DFT results

r2SCAN+D4 gives Pt2GaI5Cl2 (I4_1) an energy of formation of -0.46 eV/atom. GGA-PBE predicts that cesium iron sulfide (CsFe2S2) (I4/mmm) has an energy of formation of -0.67 eV/atom. r²SCAN predicts that lanthanum rhodium germanide (LaRh3Ge2) (Imma) has an energy of formation of -0.91 eV/atom. r2SCAN+rVV10 predicts that Rb2In3 intermetallic (I4/mmm) has an energy of formation of -0.26 eV/atom. r2SCAN+rVV10 gives spinel CuCo2Se4 (Fd-3m) an energy of formation of -0.37 eV/atom. r2SCAN+U gives lutetium nickel manganese oxide (Lu2NiMnO6) (R3) an energy of formation of -2.77 eV/atom. HSE predicts that Sr (Fm-3m) (no spin) has an energy of formation of 0.00 eV/atom. GGA-PBE predicts that Th2S3-type Ti2O3 has an energy of formation of -2.86 eV/atom. As measured, Ti2O3 (corundum, R-3c) has a formation enthalpy of -1537 kJ/mol, or -3.186 eV/atom. r²SCAN gives lithium scandium zirconium oxide (LiScZrO4) (P2/c) an energy of formation of -3.44 eV/atom. r2SCAN+U gives rubidium iron fluoride (RbFeF6) (R-3) an energy of formation of -2.26 eV/atom. r2SCAN+rVV10 gives cesium silver iron fluoride (CsAgFeF6) (P4_1) an energy of formation of -2.35 eV/atom. r²SCAN predicts that aluminum vanadium oxide (Al2VO4) (P4_122) has an energy of formation of -2.99 eV/atom. r2SCAN+U predicts that rubidium potassium cobalt oxide (RbKCoO3) (P2_1/m) has an energy of formation of -1.39 eV/atom. GGA-PBEsol gives cubic spinel ZnAl2S4 an energy of formation of -1.07 eV/atom. r²SCAN gives calcium titanium oxide (CaTi2O4) (Cmcm) an energy of formation of -3.23 eV/atom. r²SCAN gives U3CS (P3m1) an energy of formation of -0.60 eV/atom. r2SCAN+rVV10 predicts that BiBO3 (R-3c) has an energy of formation of -2.01 eV/atom. GGA-PBE predicts that LiCa2F5 (C2/c) has an energy of formation of -3.64 eV/atom. r2SCAN+rVV10 gives double perovskite Cs2NaScCl6 (Fm-3m) an energy of formation of -2.48 eV/atom. r2SCAN+rVV10 predicts that IrSeI (F-43m) has an energy of formation of -0.25 eV/atom. r²SCAN predicts that Pb2GeC12F6 (P1) has an energy of formation of -1.02 eV/atom. r²SCAN predicts that calcium yttrium beryllium nitride (Ca2Y2BeN4) (C2/m) has an energy of formation of -1.46 eV/atom. r²SCAN predicts that orthorhombic NaTaO3 (Pnma) has an energy of formation of -2.90 eV/atom. In the lab, it shows a formation enthalpy of -1378 kJ/mol (orthorhombic perovskite, powder, 298 K, oxide melt solution calorimetry with thermochemical cycle). HSEsol predicts that MgAl2Se4 (P3m1) has an energy of formation of -1.10 eV/atom.